Calculations on AlEuKNbO6 (P1, No. 1) with r²SCAN yield a computed band gap of 0.00 eV. With HSE06, we obtain for Ba2LuNbO6 (Fm-3m) a computed band gap of 4.53 eV. With r²SCAN+rVV10, we obtain for Br3Cl2Ho5O5 (R-3m, No. 166) (remark: 4f levels left out) a computed band gap of 4.04 eV. Calculations on S2Se2Tl3V (Fmm2, No. 42) with HSE06 yield a computed band gap of 2.05 eV. With r²SCAN+rVV10, we obtain for Co2HfSi (Pnma, No. 62) a computed band gap of 0.00 eV. With HSE06, we obtain for KS2Sb (Cc, No. 9) a computed band gap of 2.53 eV. Measurements on KS2Sb (C2/c) find a band gap of 1.67 eV (polycrystal, 300 K, database entry flagged as not calculated). With HSE06, we obtain for F2MoNaO (Imma, No. 74) a computed band gap of 2.30 eV. With HSE06, we obtain for F6InRb2Tl (Fm-3m, No. 225) a computed band gap of 5.07 eV. With HSE06, we obtain for GeMn2S4 (Pnma, No. 62) a computed band gap of 2.11 eV. Calculations on CuNaS3Zr (Cmcm, No. 63) with HSE06 yield a computed band gap of 1.47 eV. As measured, it has a band gap of 1.4 eV (powder, diffuse reflectance). Calculations on CrNaO6V (C2, No. 5) with HSE06 yield a computed band gap of 3.53 eV. With an optimally tuned hybrid with spin-orbit coupling, we obtain for GeO6Ti2 (C2, No. 5) a computed band gap of 7.40 eV. Calculations on scheelite-type silver perrhenate with HSE06 yield a computed band gap of 3.61 eV. Calculations on AlNi4U (Cmmm, No. 65) with r²SCAN yield a computed band gap of 0.00 eV. With vdW-DF-cx, we obtain for ClNbSe (R3m, No. 160) a computed band gap of 0.96 eV. Calculations on zinc cyanide (P-43m, No. 215) with r²SCANh yield a computed band gap of 7.37 eV. Calculations on LaAcF6 (P21/m) with PBEsol yield a computed band gap of 6.40 eV. Calculations on BaMg2MoO6 (P-1, No. 2) with r²SCAN yield a computed band gap of 2.52 eV. With HSEsol, we obtain for CuScSe2 (P3m1, No. 156) a computed band gap of 1.51 eV. With r²SCAN+rVV10, we obtain for CaCd2S3 (P-3m1, No. 164) a computed band gap of 2.02 eV. With HSE06, we obtain for germanium difluoride (P212121, No. 19) a computed band gap of 5.19 eV. Calculations on AuNaSe2 (P21/c, No. 14) with DD-r²SCANH with spin-orbit coupling yield a computed band gap of 1.66 eV. Calculations on Bi2Br2Lu2O5 (P-4m2, No. 115) with r²SCANh yield a computed band gap of 2.85 eV. Calculations on O9P2Te2 (Cc, No. 9) with r²SCAN yield a computed band gap of 4.16 eV. When it is measured, the band gap is 4.3 eV. Calculations on LuMg2O6Ta (R3, No. 146) with HSE06 yield a computed band gap of 6.26 eV. Calculations on potassium phosphide (P63/mmc, No. 194) with GW (G₀W₀@r²SCAN) yield a computed band gap of 1.05 eV. Calculations on Hf5Si3 (P63/mcm, No. 193) with PBE yield a computed band gap of 0.00 eV. With r²SCAN, we obtain for La5N9Re2 (I4/mmm, No. 139) a computed band gap of 0.00 eV. With r²SCAN+rVV10, we obtain for K4O4STe (R3m, No. 160) a computed band gap of 2.63 eV. Calculations on lanthanum chromium triantimonide (Pbcm, No. 57) with PBE yield a computed band gap of 0.00 eV. In experiments on LaCrSb3 (Pbcm), the band gap is 0 eV (metallic, no gap). With HSE06, we obtain for Ba3Cd2Sb2Te2 (R-3m, No. 166) a computed band gap of 0.69 eV. With HSE06, we obtain for BiCl12Cs4Sb (R3m, No. 160) a computed band gap of 0.68 eV.